Computed values

Sc4Pd2AgGa (space group R-3m)
functional: r2SCAN meta-GGA
interband part of Im ε(ω) at a photon energy of 3 eV: 7.0
interband part of Im ε(ω) at a photon energy of 5 eV: 12

Ba2IrPt3Sb4 (space group P-4m2), 193Ir Mössbauer resonance
functional: r2SCAN meta-GGA
iridium isomer shift referenced to metallic iridium: -0.87 mm/s

ScAlGe (space group Pnma)
functional: r2SCAN meta-GGA
maximum ρλ over the transport axes: 36.3 ×10⁻¹⁶ Ω m²

CaNi(CO3)2 (space group R-3)
functional: r²SCAN+U
elastic modulus c15: -13.5 GPa

HoYNBr3 (space group C2/m)
functional: r²SCAN+rVV10
intralayer electron effective mass: 1.3 m₀
electron density-of-states effective mass: 1.5 m₀
Nc at 300 K: 4.5e+19 per cm³
energy separation between the two lowest conduction bands: 1.35 eV
effective mass (holes): 3.1 m₀
hole mass mh along the layers: 2.0 m₀

Au2ZrGe (space group P4/mmm)
functional: r2SCAN meta-GGA
electric field gradient (EFG) Vzz at zirconium nuclei: 4.87 ×10²¹ V/m²
quadrupole asymmetry parameter for zirconium: 0.00
Zr NQCC (absolute value): 20.7 MHz
maximum zirconium nuclear quadrupole resonance (NQR) frequency: 6.21 MHz
electric field gradient (EFG) Vzz at germanium nuclei: 23.9 ×10²¹ V/m²
quadrupole asymmetry parameter for germanium: 0.00

RhZr6Br15 (space group Im-3m)
functional: r²SCAN+rVV10
calculated electronic band gap: 1.1 eV

YAs3S6 (space group P21/m)
functional: r²SCAN+rVV10
mh* along b: 1.1 m₀
effective mass of holes in the [101] direction: 1.4 m₀
effective mass of holes in the [10−1] direction: 5.8 m₀

Ag(BF4)Cl (space group P4/nmm)
functional: r2SCAN meta-GGA
site-averaged Ag spin moment (incl. induced contributions): 0.20 Bohr magnetons

C8H16LiNO (space group P-1)
functional: r²SCAN+rVV10
ΔE(VB1–VB2): 0.44 eV

Rb6Br5F (space group C2/m)
functional: HSE06 hybrid DFT
calculated minimum direct band gap: 5.46 eV
calculated Eg^SOC: 5.30 eV
calculated direct gap Eg,dir with spin-orbit coupling included: 5.30 eV

K2MnU2S6 (space group C2/m)
functional: r²SCAN+rVV10
spontaneous magnetization: 0.35 T
spin polarization ratio at the Fermi level: 100 %

PaCoP (space group P-3m1)
functional: r2SCAN meta-GGA
interband part of Im ε(ω) at a photon energy of 0.5 eV: 35
interband part of Im ε(ω) at a photon energy of 0.75 eV: 24
interband part of Im ε(ω) at a photon energy of 1 eV: 26
interband part of Im ε(ω) at a photon energy of 1.25 eV: 21
interband part of Im ε(ω) at a photon energy of 1.5 eV: 26
interband part of Im ε(ω) at a photon energy of 2 eV: 24

FePt (space group Pmma)
functional: r2SCAN meta-GGA
magnetic moment: 1.8 Bohr magnetons per atom
experiment: FePt (P4/mmm): net moment = 1.7 μB/atom

Sc5CuAg4 (space group P4/mmm)
functional: r2SCAN meta-GGA
elastic modulus c11: 122 GPa
elastic modulus c12: 72.7 GPa
elastic modulus c13: 75.3 GPa
elastic modulus c33: 122 GPa
elastic modulus c44: 49.2 GPa
elastic modulus c66: 45.6 GPa

TlYMo2O8 (space group P-3m1)
functional: r2SCAN meta-GGA
hull distance: 20 meV/atom
cohesive energy of the solid: 5.77 eV/atom
volumetric mass density: 4.36 g cm⁻³
DFT+SOC formation energy: -2.404 eV/atom

Cs2Cd3Te4 (space group Ibam)
functional: r²SCAN+rVV10
shortest Cd–Te bond length: 2.81 angstrom
shortest Cs–Te bond length: 3.91 angstrom

CaScSb (space group I4/mmm)
functional: r²SCAN+rVV10
spontaneous magnetization: 0.11 T
spin polarization ratio at the Fermi level: 51 %

MnIn3Br5 (space group I4/mcm)
functional: r²SCAN+U+rVV10
Neel temperature: 7.2 K
MFA critical temperature Tc: 11 K
Curie–Weiss temperature: -11 K
total magnon bandwidth W_mag: 1.1 meV
spin-wave velocity along the fastest direction: 0.63 km/s
minimum spin-wave velocity: 0.49 km/s

Y2Pd4ZnGa3 (space group P-4m2)
functional: r2SCAN meta-GGA
lightness in the CIE L*a*b* color space: 82
CIE a*: 0.00
colour coordinate b*: 21
chroma in the CIE L*a*b* colour space: 21

Tl2NbOF5 (space group I4mm)
functional: r²SCAN+rVV10
atomic volume: 18 Å³/atom

AgGe2SiP4 (space group Fmm2)
functional: r2SCAN meta-GGA
maximum ρλ over the transport axes: 133 ×10⁻¹⁶ Ω m²

C9H11MnN9O2 (space group C2/c)
functional: r²SCAN+rVV10
avg. Bader vol. (Mn): 10.3 Å³
avg. Bader vol. (C): 9.1 Å³
avg. Bader vol. (O): 17.3 Å³
avg. Bader vol. (N): 12.7 Å³
avg. Bader vol. (H): 5.6 Å³

ScPdP (space group Pnma)
functional: r2SCAN meta-GGA
interband part of Im ε(ω) at a photon energy of 0.5 eV: 10
interband part of Im ε(ω) at a photon energy of 0.75 eV: 16
interband part of Im ε(ω) at a photon energy of 1 eV: 14
interband part of Im ε(ω) at a photon energy of 1.25 eV: 14
interband part of Im ε(ω) at a photon energy of 1.5 eV: 17
interband part of Im ε(ω) at a photon energy of 2 eV: 22

kapellasite (Cu3Zn(OH)6Cl2)
functional: HSE06 hybrid DFT
calculated minimum direct band gap: 4.02 eV

MgRh4Sn3 (space group I4/mmm)
functional: r2SCAN meta-GGA
electric field gradient (EFG) Vzz at magnesium nuclei: -0.48 ×10²¹ V/m²
quadrupole asymmetry parameter for magnesium: 0.00
Mg NQCC (absolute value): 2.33 MHz
maximum magnesium nuclear quadrupole resonance (NQR) frequency: 0.699 MHz
electric field gradient (EFG) Vzz at rhodium nuclei: 1.34 ×10²¹ V/m²
quadrupole asymmetry parameter for rhodium: 0.95

HfMn4Ni15 (space group P4/mmm)
functional: r2SCAN meta-GGA
Mn-projected spin moment magnitude from a calculation with spin-orbit coupling: 3.58 Bohr magnetons
total spin moment M_spin with spin–orbit coupling (SOC): 22.28 μB per formula unit

BaPtIn3 (space group P4/nmm)
functional: r2SCAN meta-GGA
barium 5d density of states at the Fermi energy per eV per barium atom: 0.59
platinum 5d density of states at the Fermi energy per eV per platinum atom: 0.26
indium 5s density of states at the Fermi energy per eV per indium atom: 0.073
indium 5p density of states at the Fermi energy per eV per indium atom: 0.46

Sc3RhIr2 (space group P-3m1)
functional: r2SCAN meta-GGA
avg. Bader vol. (Sc): 9.6 Å³
avg. Bader vol. (Rh): 21.4 Å³
avg. Bader vol. (Ir): 24.6 Å³

CrRh2Pt (space group I-4m2)
functional: r²SCAN + SOC
MAE density: -3.86 MJ/m³
magnetic anisotropy energy (MAE): -1.3 meV per magnetic atom

Ta4Pd3Te16 (space group C2/m)
functional: r²SCAN+rVV10
real part of the dielectric function at 633 nm: 2.7
imaginary dielectric function ε2(633 nm): 15

Hf3CoB7 (space group Cmcm)
functional: r2SCAN meta-GGA
interband part of Im ε(ω) at a photon energy of 3 eV: 13
interband part of Im ε(ω) at a photon energy of 5 eV: 9.5